DFT results

[r²SCAN] cubic SrIrF6 (Fm-3m) (remark: has imaginary modes; without LO-TO splitting): ω_max(Γ) = 661 cm-1
[r²SCAN] orthorhombic SrZnHf2N4 (Cmcm) (remark: without LO-TO splitting): ω_max(Γ) = 770 cm-1
[r²SCAN] orthorhombic TaCo2B4 (Immm) (remark: without LO-TO splitting): ω_max(Γ) = 822 cm-1
[r²SCAN] monoclinic LaAuO3 (P21/m) (remark: without LO-TO splitting): ω_max(Γ) = 627 cm-1
[r²SCAN+rVV10] monoclinic BiAlTe3 (P21/m) (remark: without LO-TO splitting): ω_max(Γ) = 393 cm-1
[r²SCAN] Ba3Y2WO9 (Immm) (remark: has imaginary modes; without LO-TO splitting): ω_max(Γ) = 832 cm-1
[r²SCAN] trigonal Nd2O2S (P-3m1) (remark: without LO-TO splitting): ω_max(Γ) = 428 cm-1
[r²SCAN] NaCuPO4 (P212121) (remark: without LO-TO splitting): ω_max(Γ) = 1118 cm-1
[r²SCAN] NbO(AsO4) (P4/n) (remark: without LO-TO splitting): ω_max(Γ) = 980 cm-1
[r²SCAN+rVV10] trigonal NiGa2S4 (P-3m1) (remark: without LO-TO splitting): ω_max(Γ) = 458 cm-1 [measured: highest zone-centre phonon 450 cm⁻¹ (trigonal layered, single crystal, Raman scattering)]
[r²SCAN+rVV10] orthorhombic PdS2 (Pbca) (remark: without LO-TO splitting): ω_max(Γ) = 476 cm-1 [measured: PdS2 (Pbca): highest zone-centre phonon 482 cm⁻¹ (film, 10 nm, polarized Raman)]
[r²SCAN] rhombohedral Y6MoO12 (R-3) (remark: without LO-TO splitting): ω_max(Γ) = 761 cm-1